We ran PBE0@PBE on SiO2 (silica) in No. 5 ([100]–[010] shear strain: +2.4%) and found that its calculated smallest direct gap is 8.306 eV. As measured, unstrained SiO2 (P42/mnm) has an optical gap of 8.75 eV (single crystal, 290 K, optical absorption threshold).
When HfNiGe2Si2 in F222 (at 3 GPa) is calculated with DFT-PBE, the volume is 15.3 Å³/atom.
When Ca2PBr in No. 187 is calculated with DFT-PBEsol, the volume is 30.7 Å³/atom.
When Cd6ZnS7 in No. 119 is calculated with PET-OMat-S+D3(BJ) (machine-learned potential), the shear modulus (Hill average) is 18.11 GPa, the Young's modulus (Hill average) is 49.42 GPa, the elastic constant C11 is 90.37 GPa, the elastic constant C12 is 36.99 GPa, the elastic constant C13 is 54.34 GPa and the elastic constant C33 is 74.86 GPa.
We ran PBE0@PBE on KAsO2 (potassium arsenite) in No. 57 (biaxial ε∥ = +2%, (100) plane) and found that its calculated smallest direct gap is 5.975 eV.
When orthorhombic antimony selenide in No. 62 (biaxial ε∥ = +1%, (100) plane) is calculated with PBE+D3(BJ), the mean electron effective mass is 0.30 m_e. When unstrained Sb2Se3 (Pnma) is measured, the electron mass is 2.2 m_e.
When Mn4SeTe3 in No. 187 is calculated with DFT-r2SCAN (remark: not the ground state), the net magnetic moment is 2.12 μB/atom.
We ran SevenNet-0 (machine-learned potential) on IrCo3GeSi3 in No. 6 (remark: without LO-TO splitting) and found that its highest zone-center phonon frequency is 410 cm-1.
We ran DFT-PBEsol on Cu3Al in No. 59 (biaxial ε∥ = -2%, (001) plane) and found that its volume is 11.7 Å³/atom.
When Al2PAs in No. 115 is calculated with DFT-PBEsol, the static dielectric constant is 11.0.
We ran DFT-r2SCAN on Na12Hg2CuAgO8 in No. 38 and found that its calculated smallest direct gap is 0.725 eV.
When hexagonal zinc sulfide (+0.8% uniaxial strain parallel to [11-20]) is calculated with Stillinger-Weber (force field) (remark: without LO-TO splitting), the highest zone-center phonon frequency is 473 cm-1. Experimentally, unstrained ZnS (F-43m) has a highest zone-centre phonon of 277 cm⁻¹ (Raman scattering at room temperature).
When AlB2-type titanium diboride in No. 191 is calculated with DFT-PBE, the density of states within about 0.2 eV of the Fermi level is 0.130 states/eV per atom.
When ZrPtS2Se2 in No. 12 (biaxial ε∥ = -1%, (100) plane) is calculated with DFT (LDA), the energy relative to the unstrained cell is 1.556 meV/atom and the mean in-plane stress, positive in tension is -1.207 GPa.
We ran DFT-r2SCAN on 2H-SiC in P63mc (started as wurtzite) (remark: doubtful: it includes the strain energy of another functional's geometry) and found that its energy relative to the R3m structure is 4.20 meV/atom.
When ZrTi3O8 in No. 10 is calculated with MACE-MPA-0 (machine-learned potential), the lowest optical phonon at the zone centre (negative if imaginary) is -168.0 cm⁻¹.